First-principles data

Al2(C8H22N2)(PO4)2F2 [P-1] / r2SCAN+D4 / volume per atom 9.3 Å³ per atom [expt.: volume = 9.65 Å³/atom (293 K, diffraction)]
ordered CdTe0.25S0.75 [R3m] / r2SCAN+rVV10 / lattice thermal conductivity κa at 300 K from r2SCAN BTE calculations 4.26 W/m·K / phonon thermal conductivity along b at 300 K from r²SCAN Boltzmann transport calculations 4.26 W/m·K / lattice contribution to the c-axis thermal conductivity at 300 K from Boltzmann transport theory at the r2SCAN level 2.70 W/m·K / Λ50 at 300 K (phonon BTE, r2SCAN) 31.4 nm / average LTC at 300 K excluding isotope scattering, from r2SCAN Boltzmann transport calculations 3.82 W/m·K / r2SCAN BTE 4ph share of heat-carrying phonon scattering at T = 300 K 31.8 %
BaCu2As2 [I4/mmm] / r²SCAN / ρ(300 K) 49.7 μΩ cm
ordered Ga0.5Al0.5Bi [R3m] / HSE06+D3 / net spin moment 0.00 Bohr magnetons per atom
SrPtGe (1 1 0) surface [P213] / r2SCAN+rVV10 / surface energy 1.13 J/m2
CaLa2CoO6 [P21/c] / r2SCAN+U / bulk modulus B 146 GPa
alpha-copper(II) metavanadate / r2SCAN+U+rVV10 / density 4.51 g cm⁻³ / energy relative to competing phases -18 meV/atom
Y4N3 [R-3m] / phonons alone in r2SCAN, at 300 K / conduction-electron mean free path at 300 K calculated with r2SCAN plus any correction for spin-orbit interaction 10.9 nm / r2SCAN electron-phonon resistivity at 300 K, SOC-corrected where applicable 29.72 μΩ cm
Cd2SnSiP4 [I-4] / QSGW with the vertex / Eg (QSGW with vertex corrections) 2.01 eV / minimum direct band gap from QSGW with vertex corrections 2.01 eV
wurtzite-derived Zn3MoN4 / r²SCAN / density 5.97 g cm⁻³ / energy relative to competing phases -128 meV/atom / atomisation energy per atom 4.01 eV per atom
Sc2GeS (1 0 0) surface [I41/amd] / r²SCAN / surface energy 0.78 J/m2
Zr4GaC3 (10-12) surface [P63/mmc] / r²SCAN / workfunction 3.31 eV
K2SiN2 (1 0 0) surface [Ibam] / r²SCAN / surface energy 0.36 J/m2
ZnGaAsS [R3m], temperature: 300 / Boltzmann equation in the hybrid HSE06 / direction-averaged lattice thermal conductivity κ_lat at 300 K from the HSE06 phonon BTE 19.55 W/m·K / HSE06 Boltzmann-transport lattice thermal conductivity κl along the poorest-conducting direction at 300 K 19.43 W/m·K / max-to-min anisotropy ratio of the phonon thermal conductivity at 300 K from HSE06 BTE calculations 1.01 / phonon ⟨Γ/ω⟩ at 300 K (HSE06, BTE) 1.40 % / off-diagonal fraction κOD/κL at 300 K from phonon Boltzmann transport at the HSE06 level 1.00 %
MgAgAs [Pnma] / r²SCAN / ΔEf -0.35 eV per atom
L10 MnPd / r2SCAN, quasi-harmonic to first order / direction-averaged linear expansion coefficient αL(300 K) computed with the r2SCAN functional 12.7 10⁻⁶/K / linear thermal expansivity α averaged from 300 K to 1000 K using the r2SCAN meta-GGA 13.3 10⁻⁶/K / average Grüneisen parameter at 300 K (r2SCAN) 1.97 / r2SCAN thermal pressure coefficient at 300 K 5.26 MPa/K
PdIn [Pm-3m] / phonons alone in PBEsol, at 300 K / electron mean free path λ (300 K) 8.2 nm
ordered Cd0.5Zn0.5SnSb2 [I-4] / Boltzmann equation in r2SCAN+rVV10 / average frequency-normalised phonon broadening at 300 K from r2SCAN including dispersion interactions 1.2 %
NbVGeC [P63mc] / r²SCAN / volume per atom 13.1 Å³ per atom
barium copper sulfide fluoride [P4/nmm] / HSE / volume per atom 19.2 Å³ per atom
CuHgTeI [Pmma] / an optimally tuned hybrid with spin-orbit coupling / calculated VBM–CBM gap 2.18 eV
TiNiGa (10-11) surface [P-62m] / r²SCAN / surface energy 1.92 J/m2
orthorhombic distrontium germanide / G0W0 from r2SCAN, with spin-orbit coupling where it matters, at 300 K / electron DOS effective mass (G0W0) 0.37 m_0
berthierite (FeSb2S4) / HSE06, on the structure from r2SCAN / high-frequency dielectric constant 9.58